Simulation summary

orthorhombic Cd1 S1 Te4 Zn4 (space group Imm2) / PET-MAD-S 1.6 (machine-learned potential) / B0: 48 GPa
NaIn (space group Pm-3m) / DFT (LDA) / B0: 31 GPa
Cs2PtCl5F (space group I4mm) / DFT-PBEsol / B0: 11 GPa
monoclinic Cd2 Mg3 O6 Zn1 (space group C2/m) / MACE-MPA-0 (machine-learned potential) / B0: 138 GPa
α-germanium / optB86b-vdW / B0: 61 GPa; vs observed: bulk modulus 77 GPa (diamond cubic)
B1 scandium mononitride / LAK / B0: 218 GPa; vs observed: bulk modulus 221 GPa (powder, synchrotron XRD in a diamond anvil cell to 53.9 GPa)
cubic Se3 Sn4 Te1 (space group Pm-3m) / DFT-PBE / B0: 48 GPa
triclinic Cs3 K1 O4 Tl4 (space group P1) / DFT-PBEsol / B0: 20 GPa
tetragonal Mg2 N4 Si1 Sn1 (space group I-4) / PET-OMat-S+D3(BJ) (machine-learned potential) / B0: 149 GPa
matteuccite (NaH3SO5) / MACE-MPA-0 (machine-learned potential) / B0: 22 GPa
La2Cu2Cd (space group Cmmm) / SevenNet-l3i5 (machine-learned potential) / B0: 52 GPa
double perovskite Ba2MgWO6 (space group Fm-3m) / PET-MAD-S 1.6 (machine-learned potential) / B0: 128 GPa; vs observed: bulk modulus 137 GPa (powder, high-pressure equation of state)
trigonal Co2 Cu1 (space group P-3m1) / SevenNet-0 (machine-learned potential) / B0: 166 GPa
rhombohedral Ag3 Cu1 O1 S1 (space group R3m) / DFT-PBE / B0: 58 GPa
Y2ScInN4 (space group Cm) / PET-MAD-S 1.6 (machine-learned potential) / B0: 168 GPa
orthorhombic Ge2 Ta1 Ti1 (space group Amm2) / DFT (LDA) / B0: 165 GPa